{"compound": "orthorhombic In2Co", "space_group": "Fddd", "method": "r²SCAN", "average volume per atom [Å^3/atom]": 18, "experiment": "volume = 18.46 Å³/atom (diffraction)"}
{"compound": "cubic thallium manganese trichloride", "method": "constrained RPA (on PBEsol's bands without spin)", "Hubbard parameter U of the frontier d bands in the constrained random-phase approximation [eV]": 4.3, "on-site exchange interaction J of the frontier d bands in the constrained random-phase approximation [eV]": 0.48, "U_cRPA/W for the frontier d states": 1.78, "ratio (cost of electron transfer between two ions)/(orbital broadening by hopping)": 3.49}